BaMgBiF in P4/nmm, +1% biaxial strain in the (001) plane by PBE0 -> computed lowest direct band-gap energy E_dir 2.222 eV; vs lab value: unstrained BaMgBiF (LaOAgS-type (1111) tetragonal, P4/nmm): band gap = 0.9 eV (powder, diffuse reflectance)
CuAu-ordered InGaP2 in P-4m2 by MACE-MPA-0 (machine-learned potential) -> volume per atom 23.8 Å3/atom
MgCN2 in R-3m by WC -> volume per atom 10.9 Å3/atom
Ti2In2N in R-3m by hybrid DFT (HSE06) (remark: without LO-TO splitting) -> highest phonon wavenumber at q = 0 (without LO–TO splitting) 571 cm^-1